First-principles data

We ran r2SCAN meta-GGA on rhombohedral barium chromium fluoride (BaCrF$_{6}$) [R$\bar{3}$m, rhombohedral] ((0001) in-plane biaxial strain of +0.5%) and found that its volume is 14.0 Å³/atom. Measurements on unstrained BaCrF6 (R-3m) find a volume of 13.83 Å³/atom (diffraction). We ran SCAN on MgPd2Ga [P4/mmm] and found that its density of states within about 0.2 eV of the Fermi level is 0.436 states/eV per atom and its mean Fermi velocity is 6.526 10⁵ m/s. When monoclinic HfPtRuSb2Ti [No. 9] (+0.8% [010] uniaxial strain) is calculated with DSH+SOC, the theoretical band gap is 1.32 eV. We ran DFT (PBEsol) on rhombohedral lithium tantalum oxide (Li$_{7}$TaO$_{6}$) [R3, rhombohedral] ((0001) in-plane biaxial strain of -2.4%) and found that its static permittivity is 12.4. We ran DFT (PBEsol) on orthorhombic Mg$_{2}$CdSe$_{2}$Te [Cmc2$_{1}$, orthorhombic] (-1% uniaxial deformation along [100]) and found that its energy relative to the unstrained cell is 0.356 meV/atom and its uniaxial stress, positive in tension is -0.396 GPa. When tetragonal sodium lithium selenide (NaLiSe) [P4$_{2}$/mmc, tetragonal] is calculated with DFT (PBEsol), the static permittivity is 12.4. When orthorhombic tungsten tantalum niobium carbide (W$_{2}$TaNbC$_{4}$) [Pmmm, orthorhombic] is calculated with HSE06 hybrid DFT, the energy of formation is -0.21 eV/atom. When orthorhombic zinc bismuth iodide (ZnBiI) [Cmcm, orthorhombic] is calculated with r2SCAN+D3(BJ), the volume is 35.8 Å³/atom. We ran DFT (PBEsol) on Rh2PtCu3 [Amm2] and found that its density of states within about 0.2 eV of the Fermi level is 1.168 states/eV per atom, its shear modulus (Hill average) is 79.30 GPa, its Young's modulus (Hill average) is 212.7 GPa, its Poisson's ratio (Hill average) is 0.341, its longitudinal speed of sound in a polycrystal is 5.070 km/s and its transverse speed of sound in a polycrystal is 2.491 km/s. We ran r2SCAN+D3(BJ) on triclinic C$_{2}$F$_{6}$O$_{3}$ [P$\bar{1}$, triclinic] (P = 1.5 GPa) and found that its volume is 10.9 Å³/atom. Experimentally, C2F6O3 (P-1) at ambient pressure has a volume of 12.73 Å³/atom (diffraction). When tetragonal YAgAu$_{2}$ intermetallic [P4/mmm, tetragonal] (cell parameters taken from YRhAu$_{2}$) is calculated with TM, the density of states within about 0.2 eV of the Fermi level is 0.633 states/eV per atom and the mean Fermi velocity is 5.405 10⁵ m/s. When tetragonal rubidium lithium cadmium sulfide (RbLiCdS$_{2}$) [I$\bar{4}$m2, tetragonal] is calculated with DFT (PBEsol), the theoretical band gap is 1.96 eV. We ran vdW-DF on NbNi2Al3 [P4/mmm] and found that its density of states within about 0.2 eV of the Fermi level is 0.433 states/eV per atom. When C [Fd-3m] (-2.4% uniaxial strain along [111]) is calculated with GFN1-xTB (tight binding), the theoretical smallest direct gap is 5.826 eV. Experiment gives unstrained C (diamond, Fd-3m) a smallest direct gap of 7.5 eV (approximate). We ran PET-OMat-S (machine-learned potential) on AlPt2Ga [I4/mmm] and found that its energy of formation is -0.70 eV/atom. We ran HSE06 hybrid DFT on monoclinic strontium silver copper sulfide (Sr$_{2}$AgCuS$_{4}$) [C2/m, monoclinic] and found that its energy of formation is -1.12 eV/atom.